Si2N2O (Cmc21), +2% biaxial strain in the (100) plane; PBEsol; directionally averaged hole effective mass (harmonic mean) 2.241 m0; energy relative to the unstrained structure 8.177 meV/atom; avg. in-plane stress (+ = tension) 5.683 GPa
AlB2N3 (P63/mmc), at 1.5 GPa; SevenNet-l3i5+D3(BJ) (machine-learned potential); lowest Γ-point phonon frequency excluding acoustic modes (imaginary reported as negative) -438.7 cm^-1
TlGaSeTe (R3m, No. 160); PET-OMAD-S+D3(BJ) (machine-learned potential); elastic stiffness constant C44 18.20 GPa
Pt₄IrAl₃ (P3m1, No. 156); PBE (remark: doubtful: it includes the strain energy of another functional's geometry); heat of formation -0.61 eV atom⁻¹
arsenopyrite (iron arsenide sulfide), -3% equibiaxial strain in (100); PBE (remark: doubtful); cell volume per atom 13.8 Å³/atom; vs experiment: unstrained FeAsS (P21/c): volume = 14.62 Å³/atom (diffraction)
In₂BP₂As (Imm2, No. 44); PBE; electron band mass 0.28 m0
WTiRu₂O₈ (P2/m, No. 10), [001] axis strained uniaxially by +1.5%; PBE; density of states within about 0.4 eV of the Fermi energy 0.537 states/eV per atom
ordered Ge₀.₇₅Si₀.₂₅O₂ (C2/m, No. 12); HSE06; calculated bandgap 4.12 eV
Nb₂W₃ (I4/mmm, No. 139); LDA; calculated bandgap 0.00 eV
L21 Ni₂MgSn; LDA; density of states within about 0.2 eV of the Fermi energy 0.482 states/eV per atom; mean carrier speed at the Fermi energy 6.716 10⁵ m/s
SnSiO4 (P2); PBE; directionally averaged hole effective mass (harmonic mean) 5.896 m0
GeBi₃SbTe₇ (P3m1, No. 156), +1.2% equibiaxial strain in (0001); r2SCAN+rVV10; out-of-plane strain normal to (0001) -1.363 %